Computed values

formula & symmetry & theory & result & experiment \\
\hline
TaLaO$_{4}$ & P2$_{1}$ & r2SCAN & static dielectric constant κ 49.5 & TaLaO4 (monoclinic P21/c): static permittivity 21.2 (ceramic, 300 K, infrared reflectivity fit) \\
AgPbZn$_{2}$As$_{3}$O$_{12}$ & C2/c & r2SCAN & net magnetization 0.00 μB/atom & - \\